{"formula": "K2GeSi3O9", "sg": "P63/m", "xc": "r2SCAN", "nearest neighbours (Si–O) [Å]": 1.60, "nearest neighbours (Ge–O) [Å]": 1.88, "nearest neighbours (K–O) [Å]": 2.77}
{"formula": "MgPd3Au4", "sg": "C222", "xc": "r2SCAN", "electrons per atom (filled shells, Pd 4d)": 9.5, "band centre from the Fermi level (filled shells, Pd 4d) [eV]": -2.35, "electrons per atom (filled shells, Au 5d)": 9.8, "band centre from the Fermi level (filled shells, Au 5d) [eV]": -4.37}
{"formula": "La2TcO6", "sg": "P21/c", "xc": "r2SCAN", "net magnetic moment [μB per atom]": 0.1}
{"formula": "CuTiPSe5", "sg": "P-1", "xc": "r2SCAN+rVV10", "elastic constant (C24) [GPa]": -1.0, "elastic constant (C25) [GPa]": 0.9, "elastic constant (C26) [GPa]": -0.6, "elastic constant (C34) [GPa]": 1.1, "elastic constant (C35) [GPa]": -1.1, "elastic constant (C36) [GPa]": 1.9}
{"formula": "Sc4Ni3Ru", "sg": "P4/mmm", "xc": "r2SCAN", "width of hyperbolic range [eV]": 0.00, "mean interband ε2 from 800 to 2500 nm": 29}
{"formula": "NaVI4", "sg": "P-1", "xc": "r2SCAN+U+rVV10", "net magnetic moment [μB per atom]": 0.3}
{"formula": "Mg3Ag2Al", "sg": "Fd-3m", "xc": "r2SCAN", "electrons per atom (filled shells, Ag 4d)": 9.8, "band centre from the Fermi level (filled shells, Ag 4d) [eV]": -5.90, "electrons per atom (filled shells, Al 3p)": 3.3, "band centre from the Fermi level (filled shells, Al 3p) [eV]": -3.24}
{"formula": "KCaI3", "sg": "Cmcm", "xc": "r2SCAN shifted to the HSE06 gap + spin-orbit coupling", "onset of direct absorption at 1 per μm [eV]": 4.74, "theoretical onset above band gap [eV]": 0.40, "onset of direct absorption at 10 per μm [eV]": 5.42, "direct absorption at 589 nm [per μm]": 0.00, "efficiency of an ideal solar cell 0.5 μm thick by direct absorption [%]": 0.0}
{"formula": "C22H24N6O12Zn2", "sg": "P-1", "xc": "r2SCAN+rVV10", "mean Bader basin volume (N) [Å³]": 12.1, "mean Bader basin volume (H) [Å³]": 4.2, "mean Bader basin volume (Zn) [Å³]": 9.8, "mean Bader basin volume (C) [Å³]": 8.8, "mean Bader basin volume (O) [Å³]": 16.6}
{"formula": "LaPuO2I2", "sg": "P4mm", "xc": "r2SCAN+rVV10", "theoretical band gap [eV]": 0.5}
{"formula": "BaSc2Te4", "sg": "Pnma", "xc": "r2SCAN+rVV10", "electron mass (along b) [m_e]": 0.28, "electron mass (along c) [m_e]": 0.83, "electron mass (along a) [m_e]": 1.3}
{"formula": "Y4RuPd2", "sg": "R-3m", "xc": "r2SCAN", "interband ε2 (3 eV)": 7.7, "interband ε2 (5 eV)": 8.1}
{"formula": "Cs2NaAmCl6 elpasolite", "xc": "r2SCAN+rVV10", "formation energy [eV per atom]": -2.4, "measured": "formation enthalpy = -2315.8 kJ/mol (single crystal, 298.15 K)"}
{"formula": "TlAg2CoF8", "sg": "P2/m", "xc": "r2SCAN+U", "net magnetic moment [μB per atom]": 0.0}
{"formula": "Pd2Pt8In", "sg": "C2/m", "xc": "r2SCAN", "unscreened plasma energy of free electrons [eV]": 3.65, "least unscreened plasma energy over polarisations [eV]": 3.29, "plasmonic quality −ε1/ε2 at 633 nm": 0.76, "sunlight absorbed by an opaque piece [%]": 25, "daylight through a 10 nm film [%]": 18, "width of hyperbolic range [eV]": 0.00}
{"formula": "CaZn6Si2", "sg": "P4/mmm", "xc": "r2SCAN", "electrons per atom (filled shells, Zn 3d)": 10, "band centre from the Fermi level (filled shells, Zn 3d) [eV]": -8.16, "electrons per atom (filled shells, Si 3p)": 3.9, "band centre from the Fermi level (filled shells, Si 3p) [eV]": -3.81}
{"formula": "NbCoRu", "sg": "C2/m", "xc": "r2SCAN", "nearest neighbours (Co–Ru) [Å]": 2.59, "nearest neighbours (Nb–Co) [Å]": 2.59, "nearest neighbours (Nb–Ru) [Å]": 2.66}
{"formula": "LaAc2CuS5", "sg": "Cmc21", "xc": "r2SCAN", "electrons per atom (filled shells, Ac 5f)": 0.4, "band centre from the valence band top (filled shells, Ac 5f) [eV]": -2.78, "electrons per atom (filled shells, S 3p)": 4.7, "band centre from the valence band top (filled shells, S 3p) [eV]": -3.00}
{"formula": "C12H6O4S4", "sg": "P21/c", "xc": "r2SCAN+rVV10", "distance to the next valence band [eV]": 0.14}
{"formula": "Zr2Ru5InB2", "sg": "P4/mbm", "xc": "r2SCAN", "states at the Fermi level [per eV per atom]": 0.63}
{"formula": "TiTa2Nb", "sg": "P4/mmm", "xc": "r2SCAN", "electrons per atom (filled shells, Ti 3d)": 2.8, "band centre from the Fermi level (filled shells, Ti 3d) [eV]": -1.27, "electrons per atom (filled shells, Ta 5d)": 4.0, "band centre from the Fermi level (filled shells, Ta 5d) [eV]": -1.61, "electrons per atom (filled shells, Nb 4d)": 4.4, "band centre from the Fermi level (filled shells, Nb 4d) [eV]": -1.69}
{"formula": "SmCuS2", "sg": "P21/c", "xc": "GW (G0W0@r2SCAN)", "quasiparticle weight at valence top": 0.73, "quasiparticle weight at conduction bottom": 0.78}
{"formula": "BaCa2Zn", "sg": "P4mm", "xc": "r2SCAN", "unscreened plasma energy of free electrons [eV]": 2.96, "least unscreened plasma energy over polarisations [eV]": 2.33, "lowest plasmon [eV]": 8.51, "plasmonic quality −ε1/ε2 at 633 nm": 1.1, "sunlight absorbed by an opaque piece [%]": 36, "daylight through a 10 nm film [%]": 51}
{"formula": "La2PdAl10", "sg": "I4/mmm", "xc": "r2SCAN", "interband ε2 (0.5 eV)": 61, "interband ε2 (0.75 eV)": 49, "interband ε2 (1 eV)": 39, "interband ε2 (1.25 eV)": 33, "interband ε2 (1.5 eV)": 35, "interband ε2 (2 eV)": 28}
{"formula": "SiCH2Cl3", "sg": "P21/c", "xc": "r2SCAN+rVV10", "electron density of states mass [m_e]": 0.61, "effective density of conduction states at 300 K [per cm³]": 1.2e+19, "distance to the next conduction band [eV]": 0.28, "hole mass [m_e]": 4.1, "hole density of states mass [m_e]": 4.4, "effective density of valence states at 300 K [per cm³]": 2.3e+20}
{"formula": "CsCaPO4", "sg": "P21/m", "xc": "r2SCAN", "electron density of states mass [m_e]": 0.51, "effective density of conduction states at 300 K [per cm³]": 9.1e+18, "distance to the next conduction band [eV]": 0.74, "hole mass [m_e]": 13, "hole density of states mass [m_e]": 13, "effective density of valence states at 300 K [per cm³]": 1.1e+21}
{"formula": "Sr3Au6Ge2Si", "sg": "P-3m1", "xc": "r2SCAN", "states at the Fermi level [per eV per atom]": 0.36}
{"formula": "Fe6CoAl", "sg": "P4/mmm", "xc": "r2SCAN", "permittivity at 633 nm (ε1)": -3.2, "permittivity at 633 nm (ε2)": 18}
{"formula": "braunite (Mn7SiO12)", "xc": "HSE06", "theoretical least direct gap [eV]": 1.63}
{"formula": "FeRuRhSn", "sg": "F-43m", "xc": "r2SCAN", "plasma frequency [eV]": 4.08, "rms Fermi velocity [×10⁵ m/s]": 4.28, "resistivity times mean free path [×10⁻¹⁶ Ω m²]": 18.5, "spin polarisation of current [%]": 85}
{"formula": "Co", "sg": "Fm-3m", "xc": "r2SCAN", "unscreened plasma energy of free electrons [eV]": 7.97, "lowest plasmon [eV]": 12.11, "plasmonic quality −ε1/ε2 at 633 nm": 0.36, "sunlight absorbed by an opaque piece [%]": 30, "daylight through a 10 nm film [%]": 21, "mean interband ε2 from 800 to 2500 nm": 26, "measured": "Co (P63/mmc): plasma energy = 3.97 eV (Drude fit by eye to infrared optical constants)"}
{"formula": "V2RuB2", "sg": "P4/mbm", "xc": "r2SCAN", "net magnetic moment [μB per atom]": 0.1}